Computed values

We ran r²SCAN on a film with its surfaces parallel to the (111) planes of Ir₂P (approximately 10 Å thick, with Ni on the outermost Ir sites) and found that its work function is 4.43 eV.
We ran GGA-PBE on a neutral Sb vacancy (next to 6 Te) in a sheet of BiSbSeTe2 (20-atom cell) (remark: doubtful) and found that its work function is 4.92 eV.
We ran r²SCAN on a neutral Se antisite on the S site (next to 1 Nb and 2 W) in a sheet of NbWS₂Se₂ (cell size N_atoms = 36) (remark: doubtful) and found that its work function is 5.83 eV.
When a film with its surfaces parallel to the (110) planes of RuNiSi₂ (approximately 8 Å thick) is calculated with GGA-PBEsol, the work function is 4.79 eV.
We ran DFT-LDA on the (11-20) surface of TaMoC2 (space group P-6m2) (8.8 Å film) and found that its work function is 4.35 eV.
We ran r²SCAN on a (100)-oriented surface of LaNi₂Ge₂ (space group I4/mmm) (slab thickness = 4.2 Å) and found that its work function is 3.94 eV.
When a neutral As monovacancy in a sheet of TiAsCl (cell size N_atoms = 36) is calculated with DFT-LDA (remark: doubtful), the work function is 4.53 eV.
We ran DFT-LDA on a Ge dopant on an In site in a sheet of InS (12.5% Ge substitution) (remark: doubtful) and found that its work function is 4.76 eV.
When a Sb dopant on a Te site in a sheet of B₂CTe (11.1% Sb substitution) is calculated with GGA-PBEsol (remark: doubtful), the work function is 3.17 eV.
When a (112̄0)-oriented surface of SnSe₂ (space group P6₂22) (slab thickness = 10.0 Å) is calculated with PBE+D3, the work function is 5.13 eV. In experiments on SnSe2 (1T (CdI2-type), P-3m1), the work function is 5.35 eV (film, (001) face, UPS).
We ran GGA-PBE on a film with its surfaces parallel to the (101̄0) planes of BP (approximately 8 Å thick, with Al on the outermost B sites) and found that its work function is 4.12 eV.
We ran GGA-PBE on a film with its surfaces parallel to the (100) planes of TaAl₃ (approximately 8 Å thick, with Cu on the outermost Al sites) and found that its work function is 4.26 eV.
When a film with its surfaces parallel to the (100) planes of TaW (approximately 11 Å thick) is calculated with GGA-PBEsol, the work function is 4.15 eV.
We ran DFT-LDA on a (001)-oriented surface of B20 NiSi (slab thickness = 11.2 Å) and found that its work function is 4.85 eV. Measurements on NiSi (Pnma) find a work function of 4.84 eV (approximate value).
We ran DFT-LDA on an atomically thin sheet of NiSe (space group P4/nmm) (2 layers thick) and found that its work function is 4.82 eV.
We ran GGA-PBE on a (112̄0)-oriented surface of La₂CCl (space group R3̄m) (slab thickness = 5.7 Å) and found that its work function is 1.77 eV.
We ran DFT-LDA on the (101) surface of LaMn2Si2 (space group I4/mmm) (3.7 Å film) and found that its work function is 4.83 eV.
We ran r²SCAN on a neutral Ti vacancy in a sheet of TiS2 (48-atom cell) and found that its work function is 6.42 eV.
We ran GGA-PBEsol on a (110)-oriented surface of Ta₂ReRu (space group Fm3̄m) (slab thickness = 9.0 Å) and found that its work function is 4.80 eV.
When a (111)-oriented surface of fluorite-type CoSi₂ (slab thickness = 18.4 Å) is calculated with r²SCAN, the work function is 5.26 eV. When CoSi2 (Fm-3m) is measured, the work function is 4.62 eV (polycrystal).
When the (110) surface of Mo2Cr (space group I4/mmm) (8.7 Å film) is calculated with GGA-PBE (remark: doubtful), the work function is 4.61 eV.
We ran optB88-vdW on an atomically thin sheet of YZrCl₂ (space group R3m) (1L) (remark: doubtful) and found that its work function is 5.16 eV.
We ran GGA-PBEsol on the (110) surface of TaNbC2 (space group P4/mmm) (8.9 Å film) and found that its work function is 3.60 eV.
When the (100) surface of CuSn4AuBi4 (space group C2) (13.2 Å film) is calculated with r²SCAN, the work function is 4.18 eV.
When a (112̄0)-oriented surface of LaCuGe (space group P6₃/mmc) (slab thickness = 6.4 Å) is calculated with GGA-PBEsol, the work function is 3.64 eV.
When the (100) surface of NbAs2 (space group C2/m) (16.3 Å film) is calculated with GGA-PBEsol, the work function is 4.69 eV.
We ran GGA-PBE on a (110)-oriented surface of CsCl-type CoAl (slab thickness = 12.0 Å) and found that its work function is 4.88 eV.
When a (100)-oriented surface of La₂Sb (space group I4/mmm) (slab thickness = 4.6 Å) is calculated with GGA-PBEsol, the work function is 2.78 eV.
We ran DFT-LDA on a (112̄0)-oriented surface of WC-type NbN (space group P6̄m2) (slab thickness = 7.3 Å) and found that its work function is 4.30 eV. Experimentally, NbN (phase not stated) has a work function of 3.92 eV.
When a (100)-oriented surface of marcasite-type RuSb₂ (slab thickness = 15.0 Å) is calculated with revPBE, the work function is 4.51 eV.
When a (110)-oriented surface of TiTaSi₄ (space group F222) (slab thickness = 4.1 Å) is calculated with GGA-PBEsol, the work function is 3.88 eV.
When the (110) surface of B2 NiAl (space group Pm-3m) (12.2 Å film) is calculated with GGA-PBE, the work function is 4.58 eV. When the (110) surface of NiAl (Pm-3m) is measured, the work function is 4.8 eV (single crystal, (110) face).